DFT results

Rh3Te8 in R-3 | OFR2 | density of states within about 0.4 eV of the Fermi level 0.338 states/eV per atom
Mo3Nb2Ta(010) slab in Cmmm, thickness t = 4.6 Å | HSE | density of states within about 0.2 eV of the Fermi level 0.977 states/eV per atom
akimotoite (MgO3Si), zirconium incorporated on the magnesium sublattice, 1 of 8 replaced | MS-PBEl | net spin moment of the cell 2 μB | largest spin moment on one atom 1.350 μB
AlCu2PtSc4 in R-3m, nickel incorporated on the copper sublattice, 1 of 8 replaced | optB86b-vdW (remark: doubtful: it includes the strain energy of another functional's geometry) | substitution energy -0.37 eV
NbMoAs4 in P2/m | PET-OMat-S (machine-learned potential) | elastic Debye temperature 403.0 K
GaP in P42/mnm | SevenNet-l3i5+D3(BJ) (machine-learned potential) | energy of formation -0.31 eV/atom; vs observed: GaP (F-43m): formation enthalpy -103 kJ/mol (from red phosphorus, at 298 K, by solution calorimetry in liquid tin)
Ag2Ba3Mg(110) slab in P4/mmm, thickness t = 11.4 Å | MS-B86bl | density of states within about 0.2 eV of the Fermi level 1.104 states/eV per atom
Ge3Sc in Cmcm, neutral vacancy on the scandium sublattice, Ge-rich environment, 32 atoms per supercell | r²SCAN | defect formation energy 2.11 eV
alpha-O2Pb, phosphorus incorporated on the oxygen sublattice, 1 of 16 replaced | DFT-LDA | calculated gap between filled and empty levels 0.000 eV
MgCdZn8O10 in Cmmm | HSE | mean distance from Cd to its 6 nearest neighbours 2.222 Å
Co2NiSi5V in P3m1 | GGA-PBEsol (remark: without LO-TO splitting) | top optical phonon 391 cm-1
Sc2Zr2O7 in C2/m | r²SCAN | energy of formation -3.67 eV/atom
AsBi2O10PPb2 in P1 | DD-r2SCANH+SOC | calculated band gap 5.18 eV
Pd3Pt4(100) slab in Immm, thickness t = 6.9 Å | HSE (remark: doubtful: it includes the strain energy of another functional's geometry) | surface energy 1.76 J/m2
ordered W0.75Mo0.25C(11-20) slab in P-6m2, thickness t = 4.3 Å | rev-vdW-DF2 | density of states within about 0.2 eV of the Fermi level 0.756 states/eV per atom
ErGeTi, (001)-cut slab, ca. 8 Å thick | GGA-PBEsol | net moment 0.93 μB/atom
IrTiZn2 in F-43m, tantalum incorporated on the titanium sublattice, 1 of 8 replaced | HSE | density of states within about 0.4 eV of the Fermi level 0.519 states/eV per atom
IrLuSn(10-10) slab in P-62m, thickness t = 6.4 Å | HSE | calculated band gap 0.00 eV
CaMo6S8 in R-3, I substituting for S (next to 1 Ca and 3 Mo), 6.25% I | rev-vdW-DF2 | density of states within about 0.4 eV of the Fermi level 0.452 states/eV per atom
Cu2Hf2Pd(100) slab in P4/mbm, thickness t = 6.8 Å | GGA-PBEsol | density of states within about 0.2 eV of the Fermi level 0.913 states/eV per atom
Ge5Te6 in C2/m, neutral H interstitial, 33-atom cell, Ge-rich | PET-MAD-S 1.6 (machine-learned potential) (remark: doubtful: it includes the strain energy of another functional's geometry) | defect formation energy 0.37 eV
Zn3Se2Te in Imm2, As substituting for Se, 1 in 10 | r2SCAN+D4+SOC (remark: doubtful: it includes the strain energy of another functional's geometry) | substitution energy 1.94 eV
Br3CaCs in Cmcm, rubidium incorporated on the cesium sublattice, 1 of 6 replaced | HSE | calculated widest gap near the Fermi level 5.554 eV | calculated gap between filled and empty levels 5.554 eV
MnPt5Ni6 in Cmmm | GGA-PBEsol | longitudinal speed of sound in a polycrystal 4.655 km/s | transverse speed of sound in a polycrystal 2.449 km/s | elastic Debye temperature 350.3 K
La2Zn4Al3Si in C222, Ga substituting for Zn (site 2 of 3), 1 in 12 | GGA-PBEsol | density of states within about 0.4 eV of the Fermi level 0.276 states/eV per atom
InLa2Pd4Zn3 in P-4m2, neutral lanthanum self-interstitial, cell size N_atoms = 30 | r²SCAN | density of states within about 0.4 eV of the Fermi level 0.543 states/eV per atom
Cd3Se2Te2Zn in Pmm2, neutral cadmium-on-tellurium antisite defect (next to 4 Cd), cell size N_atoms = 32 | LC-ωPBE | calculated widest gap near the Fermi level 4.716 eV | calculated gap between filled and empty levels 4.716 eV
Mn5Si(10-10) slab in P-62m, thickness t = 3.7 Å | GGA-PBEsol (remark: doubtful) | calculated band gap 0.00 eV
ScPdSi in P-6m2 | PET-MAD-S 1.6 (machine-learned potential) | lowest optical phonon at the zone centre (negative if imaginary) 109.3 cm⁻¹
Co4Ni15Pt in P4/mmm, gallium incorporated on the cobalt sublattice (site 1 of 2), Ga doping level: 25% | r²SCAN (remark: doubtful: the cell isn't fully relaxed) | density of states within about 0.4 eV of the Fermi level 1.012 states/eV per atom | spin polarisation near the Fermi level -67.12 % | net spin moment of the cell 15.7 μB | largest spin moment on one atom 2.020 μB
AgS2Y in P-421m | MS1 (remark: doubtful: it includes the strain energy of another functional's geometry) | energy of formation -1.43 eV/atom
Ni5PdSe8 in I-4m2, neutral vacancy on the nickel sublattice (6-fold site), pure-element reservoirs, 28-atom supercell | PET-OMat-S (machine-learned potential) | defect formation energy 1.87 eV